Calculated properties

| Formula | Space group | System | Functional | Remark | Result | observed |
|---|---|---|---|---|---|---|
| B20 ruthenium monosilicide | - | - | MACE-MPA-0 (machine-learned potential) | - | polycrystalline shear modulus in the Voigt-Reuss-Hill approximation 115.6 GPa; Hill Young's modulus EH 289.6 GPa; elastic stiffness c11 300.3 GPa; elastic stiffness c12 142.5 GPa; elastic stiffness c44 149.3 GPa | - |
| tetragonal strontium zirconate | No. 127 | - | LAK | - | calculated min. direct gap 4.172 eV | - |
| Cs2ClBr | R-3m | - | GGA-PBEsol | - | volumetric mass density 3.616 g/cm3; mean nearest-neighbour distance 3.497 Å; lattice parameter along the a axis 4.979 Å; lattice constant c 24.46 Å; mean distance between the cesium site and the 6 closest atoms 3.525 Å | - |
| Mo3S5Te | - | sheet | GGA-PBE | doubtful | electron affinity (EA) 3.7 eV | - |
| SnSSe | - | isolated sheet | HSE | - | calculated bandgap energy 1.7 eV | - |
| 2H-copper aluminum oxide | - | - | SevenNet-l3i5 (machine-learned potential) | without LO-TO splitting | highest Γ-point phonon frequency 782 cm⁻¹ | CuAlO2 (rhombohedral delafossite, R-3m): highest zone-centre phonon 767.2 cm⁻¹ (Raman spectroscopy) |
| monoclinic AlBP2 | No. 12 | at 4 GPa | rev-vdW-DF2 | - | lattice parameter along the a axis 10.71 Å; lattice constant b 3.227 Å; lattice constant c 7.136 Å; volumetric mass density 2.940 g/cm3; mean nearest-neighbour distance 1.983 Å; shortest B–neighbor distance in the first coordination shell 1.915 Å | - |
| cubic cesium lithium molybdate | - | - | r²SCAN | - | Voigt-Reuss-Hill Poisson ratio ν_VRH 0.333; speed of sound (longitudinal, polycrystalline) 4.055 km/s; aggregate shear-wave velocity VS 2.028 km/s; Debye temperature from elastic constants 244.4 K | - |
| tetragonal HfTiCN | No. 123 | - | PET-OMAD-S (machine-learned potential) | without LO-TO splitting | highest Γ-point phonon frequency 667 cm⁻¹ | - |
| YSc2AlN4 | I4/mmm | - | mBJ | - | hole effective mass (harmonic mean over directions) 0.452 m0 | - |
| monoclinic In2Cu3ScO6 | No. 12 | +2.4% biaxial strain in the (001) plane, other dimensions held | GGA-PBEsol | - | mean nearest-neighbour distance 1.923 Å; shortest Cu–neighbor distance in the first coordination shell 1.831 Å; longest Cu bond length in the first coordination shell 1.840 Å | - |
| ordered Cd0.5Zn0.5Cl2 | - | isolated sheet | GGA-PBEsol | - | enthalpy of formation -1.1 eV per atom | - |